Computed values

Q: What does PBE+U give for MnTi₂As₂O₁₀ (space group P2₁/c)?
A: The lattice constant a is 7.618 angstrom, the cell parameter along the b axis is 7.832 angstrom, the unit-cell parameter c is 7.666 angstrom and the β angle of the conventional unit cell is 118.7 degrees.

Q: What does PBE give for a nanosheet of ZrSeTe (isotropic in-plane strain of -2%)?
A: The average distance from each atom to its closest neighbor is 2.755 angstrom, the out-of-plane distance between the outermost atoms is 3.448 angstrom, the smallest first-neighbour distance of zirconium is 2.673 angstrom and the largest Zr–ligand distance in the first coordination shell is 2.918 angstrom.

Task: estimate the PET-OMat-S (machine-learned potential) result for Cu3SnO (space group P-4m2).
Answer: elastic modulus C11 83.90 GPa, elastic modulus C12 162.8 GPa, elastic modulus C13 71.54 GPa, elastic modulus C33 89.97 GPa, elastic modulus C44 13.02 GPa and Γ-point frequency of the computational cell's topmost phonon branch 353.0 cm^-1

Task: estimate the PET-OMat-S (machine-learned potential) result for Mg₂NiCd₂Zn (space group F222).
Answer: bulk modulus B_0 62 GPa

Task: estimate the PBEsol result for ScGaO₃ (space group R3c) (at the lattice parameters of InGaO₃).
Answer: average distance from each atom to its closest neighbor 1.985 angstrom and ⟨d_NN⟩ (Sc site, 6-fold coordination) 2.138 angstrom

Task: estimate the rev-vdW-DF2 result for Sn₃ZnO₄ (space group R3m) (at 0.5 GPa).
Answer: computed lowest direct bandgap 1.510 eV

Q: What does r2SCAN give for NaLaZr₂O₆ (space group Fm-3m)?
A: The ΔE_f is -3.33 eV/atom.

Q: What does LDA give for TiN?
A: The DOS near E_F (about ±0.2 eV) is 0.389 states/eV per atom, the mean Fermi speed is 7.479 10⁵ m/s, the modulus of rigidity (Hill average) is 216.3 GPa, the polycrystalline Young's modulus (Hill) is 531.2 GPa, the elastic modulus C11 is 704.5 GPa and the elastic modulus C12 is 136.2 GPa.
Measurements on TiN (Fm-3m) find a shear modulus of 173 GPa (Brillouin scattering), a Young's modulus of 440 GPa, a C11 of 631 GPa (cubic) and a C12 of 165 GPa (cubic).

Task: estimate the PBE result for SnGeSi₁₄ (space group P-42m).
Answer: mean atomic volume 21.4 Å^3/atom

Task: estimate the PBE result for Ge2N2O (space group Imm2).
Answer: computed lowest direct bandgap 2.845 eV

Q: What does r2SCAN give for Pb₃Sn₂Se₂Te₃ (space group I4mm)?
A: The hole conductivity effective mass (directional harmonic mean) is 0.132 mₑ.

Task: estimate the PW91 result for NiFe (space group Pm-3m) (at the lattice parameters of NiZn).
Answer: computed E_gap 0.00 eV

Task: estimate the PBEsol result for InGaZnO₄ (space group R3m) (+2% isotropic strain within the (0001) plane).
Answer: mean atomic volume 11.9 Å^3/atom

Q: What does PBEsol give for Ti₂WMoAl₁₂ (space group I4/mmm) (at 3 GPa)?
A: The computed E_gap is 0.00 eV.

Task: estimate the PET-OMat-S (machine-learned potential) result for LiGe (space group Immm).
Answer: mean atomic volume 20.1 Å^3/atom
When LiGe (I41/a) is measured, the volume is 17.23 Å³/atom (293 K, diffraction).

Task: estimate the r2SCAN result for La₂Lu₂N₃F₃ (space group Pm) (+2% isotropic strain within the (001) plane).
Answer: CBM effective mass 0.78 mₑ

Task: estimate the r2SCAN result for Cu₄InBi (space group P-6m2).
Answer: DOS near E_F (about ±0.2 eV) 0.300 states/eV per atom

Q: What does PET-OMat-S (machine-learned potential) give for Ti (space group Im-3m) (remark: doubtful: the cell is unstable against strain in DFT)?
A: The modulus of rigidity (Hill average) is 13.35 GPa and the polycrystalline Young's modulus (Hill) is 38.23 GPa.
Experiment gives it a shear modulus of 15.3 GPa (β (bcc), 1273 K, average computed from measured single-crystal constants). Experiment gives Ti (P63/mmc) a Young's modulus of 120 GPa (polycrystal, 99.4 wt.% purity).

Task: estimate the PBE result for K2WO4 (space group C2/m) (at 12 GPa).
Answer: hole conductivity effective mass (directional harmonic mean) 3.716 mₑ

Task: estimate the PBEsol result for TiO₂ (space group Fd-3m) (-2.4% isotropic strain within the (001) plane) (remark: doubtful).
Answer: hole conductivity effective mass (directional harmonic mean) 1.253 mₑ
As measured, unstrained TiO2 (anatase, I41/amd) has a hole mass of 0.8 m_e (298 K).

Q: What does PBE give for NiAs (space group F-43m)?
A: The ΔE_f is 0.04 eV/atom.
Experimentally, NiAs (hexagonal, P63/mmc) has a formation enthalpy of -72 kJ/mol (298 K).

Task: estimate the MACE-MPA-0 (machine-learned potential) result for MoRuSe₂Te₂ (space group P2/m).
Answer: mean atomic volume 21.7 Å^3/atom

Task: estimate the PBEsol result for HfSi6C7 (space group R3m) (remark: doubtful).
Answer: hole conductivity effective mass (directional harmonic mean) 0.899 mₑ

Q: What does spline MEAM (force field) give for hexagonal diamond Si (space group P6₃/mmc) (+2.4% isotropic strain within the (0001) plane)?
A: The mean atomic volume is 20.8 Å^3/atom.
Measurements on unstrained Si (Fd-3m) find a volume of 20.02 Å³/atom (298 K, diffraction).